Calculated properties

We ran DFT (PBE) on GeSiO4 in C2 and found that its formation energy from the elements is -2.08 eV/atom. We ran SevenNet-l3i5 (machine-learned potential) on titanium zirconium oxide (TiZr2O6) in Immm and found that its volume is 10.7 Å³/atom. We ran DFT-LDA on lead hafnium zirconium oxide (Pb2HfZrO6) in P4/mmm (remark: doubtful: it includes the strain energy of another functional's geometry) and found that its formation energy from the elements is -2.88 eV/atom. We ran DFT (PBEsol) on Pb2SSe in P4/mmm and found that its Debye temperature from elastic wave velocities is 218.2 K. We ran DFT (PBEsol) on indium aluminum nitride (In3AlN4) in Cm (under biaxial strain of +1.5% in the (001) plane, other dimensions fixed) and found that its theoretical E_gap is 0.30 eV. When strontium zirconium trioxide (SrZrO3) in P4mm (at 5 GPa) is calculated with r²SCANh, the theoretical minimum direct band gap is 5.205 eV. We ran DFT (PBEsol) on magnesium zinc tin oxide (MgZnSn2O6) in R3 (-2.4% isotropic strain within the (0001) plane) and found that its strain component in the direction normal to (0001) is 2.097 %. When tungstia (WO3) in Pm-3m is calculated with r2SCAN meta-GGA, the volume is 13.7 Å³/atom. In the lab, WO3 (P21/c) shows a volume of 13.24 Å³/atom (diffraction). We ran HSE06 hybrid DFT on trilithium vanadate (Li3VO4) in Pmn21 and found that its theoretical minimum direct band gap is 5.770 eV. As measured, it has an optical gap of 3.87 eV (single crystal, UV-visible transmission edge). When AgLiH2O2 in Pm (at 4 GPa) is calculated with RPBE, the volume is 10.5 Å³/atom. When Zr4C3N in Pm-3m (on the lattice of Ti4C3N) is calculated with MACE-MPA-0 (machine-learned potential), the G_H is 231.9 GPa, the VRH-averaged elastic modulus E is 614.6 GPa, the c11 is 1193 GPa, the c12 is 281.5 GPa and the c44 is 142.2 GPa. When TaWMo4P6 in Pmm2 (+1.6% biaxial strain in the (010) plane) is calculated with PET-MAD-S 1.6 (machine-learned potential), the volume is 15.0 Å³/atom. When the Co-Ni-Al compound Co2Ni2Al3 in R-3m is calculated with DFT (PBEsol), the unit-cell parameter a is 2.649 Å, the lattice constant c is 41.73 Å, the density is 6.212 g/cc, the mean nearest-neighbor separation is 2.454 Å and the longest Co bond length in the first coordination shell is 2.649 Å. We ran optB86b-vdW on indium(II) sulfide (InS) in R3m (at 1.5 GPa) and found that its volume is 25.3 Å³/atom. In the lab, InS (Pnnm) at ambient pressure shows a volume of 23.29 Å³/atom (diffraction). We ran rSCAN on gallium aluminum antimonide (GaAlSb2) in R3m and found that its theoretical E_gap is 0.62 eV. We ran GW (G0W0 from PBE) on 3C-carborundum in F-43m (+2.4% [110] uniaxial strain) and found that its theoretical E_gap is 1.97 eV. Experimentally, unstrained SiC (3C, F-43m) has a band gap of 2.3 eV (indirect). We ran DFT (PBEsol) on Ni4Si3Ge in Pm (+1% [100] uniaxial strain) (remark: doubtful: the k-mesh, or the interpolation on it, may be too coarse) and found that its density of states within about 0.2 eV of the Fermi energy is 0.253 states/eV per atom. When zirconium niobium boride (ZrNbB4) in P6/mmm (constrained to the TiNbB4 lattice) is calculated with PET-OMAD-S (machine-learned potential), the c44 is 322.8 GPa, the polycrystalline Poisson's ratio ν (Hill average) is 0.192, the aggregate compressional wave velocity V_P is 9.737 km/s, the transverse elastic wave velocity in the polycrystal is 6.014 km/s and the Debye temperature from elastic wave velocities is 959.2 K. We ran LDA+SOC on a freestanding sheet of tantalum tungsten telluride (TaWTe4) and found that its density of states within about 0.2 eV of the Fermi energy is 0.634 states/eV per atom. When magnesium zirconium trioxide (MgZrO3) in P4mm is calculated with HSE06 hybrid DFT, the theoretical E_gap is 3.74 eV. When cobalt nickel silicide (CoNi3Si2) in P21/m (+1.2% isotropic strain within the (001) plane) is calculated with PET-OMat-S (machine-learned potential), the volume is 11.0 Å³/atom. When magnesium metagermanate ilmenite is calculated with HSE06@PBE, the theoretical E_gap is 5.73 eV. As measured, MgGeO3 (Pbca) has an optical gap of 5.68 eV (polycrystal, 295 K, diffuse reflectance). We ran DFT (PBE) on niobium iron gallium carbide (Nb3Fe3Ga2C2) in P-4m2 (constrained to the Cr3Fe3Ga2C2 lattice) (remark: doubtful) and found that its net spin moment is 0.38 Bohr magnetons per atom. When sodium yttrium gold fluoride (Na2YAuF6) in Fm-3m is calculated with HSE06 hybrid DFT, the theoretical E_gap is 2.50 eV. We ran DFT (PBEsol) on CdIn2SiO6 in P-6m2 and found that its formation energy from the elements is -1.59 eV/atom. When lanthanum lutetium aluminum oxide (La2LuAlO6) in P-6m2 is calculated with r2SCAN meta-GGA, the electron effective mass m* is 0.45 m0. We ran DFT (PBE) on hafnium titanium silicide (HfTiSi4) in P2/c and found that its density of states within about 0.4 eV of the Fermi energy is 0.337 states/eV per atom. When Mo4S2Se3Te3 in P3m1 is calculated with DFT-LDA, the formation energy from the elements is -0.56 eV/atom. We ran DFT (PBE) on lacunar spinel Mo4GaSe8 (under biaxial strain of +1.6% in the (001) plane, other dimensions fixed) (remark: doubtful) and found that its density of states within about 0.4 eV of the Fermi energy is 0.371 states/eV per atom. We ran PET-MAD-S 1.6 (machine-learned potential) on tellurium (Te) in Pm-3m (+1% isotropic strain within the (001) plane) and found that its volume is 32.9 Å³/atom. In experiments on unstrained Te (P3221), the volume is 33.77 Å³/atom (diffraction). When copper thiochromite (CuCr2S4) in C2/m is calculated with DFT (PBE) (remark: not the ground state), the volume is 15.4 Å³/atom. When CuCr2S4 (Fd-3m) is measured, the volume is 16.86 Å³/atom (diffraction). When a freestanding sheet of aluminum chloride oxide (AlOCl) (constrained to the VOCl lattice) is calculated with PBE+U, the valence band maximum below the vacuum level is 8.12 eV.